Simulation summary

| crystal | symmetry | system | method | remark | result | experimental value |
|---|---|---|---|---|---|---|
| Ti2AlC MAX phase | P63/mmc | - | r2SCAN | - | formation energy -0.8 eV per atom | - |
| H2NiSO5 | C2/c | +2% uniaxial strain along [001] | HSE06 | - | largest spin moment on one atom 1.773 μB | - |
| PbSiS4 | I-4 | at 6 GPa | rev-vdW-DF2 | doubtful: the gap is so narrow that the bands may be inverted | hole mass (harmonic mean over directions) 1.188 m_e | - |
| ZnSiN₂ | R3m | +1.5% biaxial strain in the (10-10) plane | HSE06 | - | calculated smallest direct gap 1.810 eV | - |
| GaInN2 | R-3m | on the lattice of ScInN2 | WC | doubtful | density of states within about 0.2 eV of the Fermi level 0.053 states/eV per atom | - |
| Co₅Pd | P-3m1 | - | EAM (force field) | - | elastic constant C44 58.36 GPa; Poisson's ratio (Hill average) 0.352; longitudinal speed of sound in a polycrystal 5.313 km/s; transverse speed of sound in a polycrystal 2.538 km/s; elastic Debye temperature 372.3 K | - |
| LaBiAl2O6 | Fm-3m | - | HSE06@PBE | - | calculated smallest direct gap 3.808 eV | - |
| hexagonal diamond Sn | P63/mmc | - | GFN1-xTB (tight binding) | - | volume 35 Å³ per atom | Sn (I41/amd): volume 27.05 Å³/atom (diffraction) |
| Nb₄AsP₃ | C2 | +2.4% biaxial strain in the (001) plane | r2SCAN | - | lattice constant a 4.878 Å; lattice constant b 11.79 Å; lattice constant c 4.715 Å; density 6.606 g/cm³; mean distance to the nearest neighbour 2.550 Å; shortest distance from Nb to its first shell of neighbours 2.534 Å | - |
| Bi3SbSe6 | - | sheet, +1% uniaxial strain in its plane, at right angles to a shortest lattice vector | rSCAN | doubtful | ionization potential 6.0 eV | - |
| Cs₂AgScCl₆ | P4/mmm | - | PBEsol | - | bulk modulus 23 GPa | - |
| GeBiSbTe₄ | - | two-dimensional crystal | HSE06 | doubtful | ionization potential 5.3 eV | - |